GeO$_{2}$ (Ibam) (pressurized to 6 GPa) was studied in PBEsol+D3(BJ), where its V/N equals 11.5 A^3/atom. Measurements on GeO2 (P42/mnm) at ambient pressure find a volume of 9.22 Å³/atom (diffraction).
Within r2SCAN meta-GGA, NbAg$_{4}$ (I4/m) is found to have a cell parameter a of 6.415 Å, a c-axis lattice parameter of 4.193 Å, a theoretical density of 10.09 g/cc, an avg. NN distance r$_{NN}$ of 2.860 Å, a shortest Nb–neighbor distance in the first coordination shell of 2.864 Å and a distance from niobium to the furthest atom in its first coordination sphere of 2.913 Å.
Within DFT (PBEsol), Sr$_{2}$RuGa (R3m) (remark: doubtful) is found to have a Fermi-surface average of v$_{F}$ of 3.278 10⁵ m/s.
Within DFT (PBEsol), hafnon (HfSiO$_{4}$) (remark: without LO-TO splitting) is found to have a highest Γ-point phonon frequency of 1017 cm⁻¹. When HfSiO4 (I41/amd) is measured, the highest zone-centre phonon is 1022 cm⁻¹ (powder, Raman spectroscopy).